Calculated properties

| formula | symmetry | functional | remark | net moment [μB/atom] | experiment |
|---|---|---|---|---|---|
| bismuth(III) oxide | P3 | r²SCAN | - | 0.00 | - |
| Nb3CrGaN | P213 | r²SCAN | - | 0.00 | - |
| TaCo2As3 | P63/mmc | r²SCAN+rVV10 | - | 0.00 | - |
| Ba2Ti5O9 | P4/mmm | PBEsol | the magnetic order is undecided | 0.03 | - |
| MnScN2 | C2/m | r²SCAN | the magnetic order is undecided | 0.00 | - |
| BiInO4 | P2/c | r²SCAN | - | 0.00 | - |
| BaCuZnF7 | P21/c | r²SCAN | - | 0.00 | - |
| Cr5Po2Te6 | P-3m1 | r²SCAN | - | 1.12 | - |
| V2W2Cl9 | P1 | r²SCAN | - | 0.00 | - |
| Mn2FeReO6 | R3 | r²SCAN+U | - | 0.00 | Mn2FeReO6 (P21/c): saturation moment per atom = 0.5 μB (magnetisation) |
| LiNbO3-type lead nickelate | - | r²SCAN+U | - | 0.00 | - |
| YIn4N5 | P63mc | r²SCAN | - | 0.00 | - |
| Mo3Al4B2 | C2 | r²SCAN | - | 0.00 | - |
| Na4AlNH4 | P3m1 | r²SCAN+rVV10 | - | 0.00 | - |
| Ti17CrO3 | R3m | PBEsol | - | 0.00 | - |
| ZnFe2GeN4 | I-4 | r²SCAN | - | 0.00 | - |